DFT results

Within r²SCAN+D3(BJ), MoWS2Se2 (P3m1) is found to have a calculated largest gap near E$_{F}$ of 0.605 eV and a calculated gap between the highest occupied and lowest unoccupied levels of 0.605 eV. In experiments on MoWS2Se2 (alloy, P63/mmc), the optical gap is 1.74 eV (nanostructure, UV-Vis absorbance). Molybdenum on the niobium site (Mo$_\text{Nb}$) in C$_{2}$NNbZr$_{2}$ (P$\bar{3}$m1, No. 164) (1 in every 4 substituted) was studied in LDA, where its density of electronic states g(E) within roughly 0.4 eV on either side of the Fermi level equals 0.260 states/eV per atom. The (110) face of Ge$_{2}$N$_{2}$O (Cmc2$_{1}$, No. 36) (film 19.7 angstroms in thickness) was studied in r2SCAN, where its calculated electronic band gap equals 2.63 eV. Br substituting for Se in Se (P3121) (11.1% Br) was studied in PBE+D2, where its calculated gap between the highest occupied and lowest unoccupied levels equals 0.000 eV.